First-principles data

1. Suzuki phase Na$_{6}$MnCl$_{8}$, -3% axial strain in the [110] direction: MACE-MPA-0 (machine-learned potential) mean atomic volume 24 Å³/atom; vs experiment: unstrained Na6MnCl8 (Fm-3m): volume 23.59 Å³/atom (diffraction)
2. Si7C (Amm2), -3.6% biaxial strain in the (001) plane: DFT (r2SCAN) mean atomic volume 17 Å³/atom